Within GW (G0W0 from r²SCAN), Zr6Si2O15F (space group Cm) (long dopant–dopant distance) (remark: doubtful: the cells may differ in a second way, such as a distortion that only some of them made, so their differences needn't come from the stated change) is found to have a calculated maximum bandgap in the neighbourhood of the Fermi energy of 3.860 eV and a calculated E_gap (HOMO-LUMO) of 0.955 eV.
Within r2SCAN, In3PAs2 (space group Imm2) is found to have an a of 4.273 Å, a b-axis length of 12.81 Å, a unit-cell parameter c of 6.036 Å, a mass density of 5.278 g/cc, a mean nearest-neighbour (NN) spacing of 2.588 Å and a smallest interatomic separation of 2.561 Å.
Within PBEsol, Cu2AgNi (space group R-3m) (remark: without LO-TO splitting) is found to have a top zone-centre optical mode of 276 cm-1.
Within HISS, GdO2(010) surface (space group C2/m) (5.8 Å thin film) is found to have a magnetic moment of 2.33 μ_B/atom.
Within HSE06, a neutral C vacancy (site 1 of 2) in Zr4C3P (space group P63/mmc) (48-atom cell) is found to have an electronic density of states near the Fermi level (within about 0.4 eV) of 0.194 states/eV per atom.
AgLa3Mg2 (space group C2/m) was studied in AM05, where its electronic density of states near the Fermi level (within about 0.4 eV) equals 1.072 states/eV per atom.
In the lab, NbSrNO2 (alloy, I4/mcm) shows a band gap of 1.9 eV (optical absorption edge). Within HISS, NbSrNO2 (space group P4mm) is found to have a calculated maximum bandgap in the neighbourhood of the Fermi energy of 3.844 eV and a calculated E_gap (HOMO-LUMO) of 3.844 eV.
A substitutional Cr impurity at the Mo site (Cr(Mo)) in Mo2Si (space group I4/mcm) (1 in every 16 substituted) was studied in r2SCAN, where its electronic density of states near the Fermi level (within about 0.4 eV) equals 0.716 states/eV per atom.